Simulation summary

At the vdW-DF2 level, T′-Nd2CuO4 (I4/mmm) shows a volume of 14.8 A^3/atom. In the lab, Nd2CuO4 (I4/mmm) shows a volume of 13.57 Å³/atom (293 K, diffraction).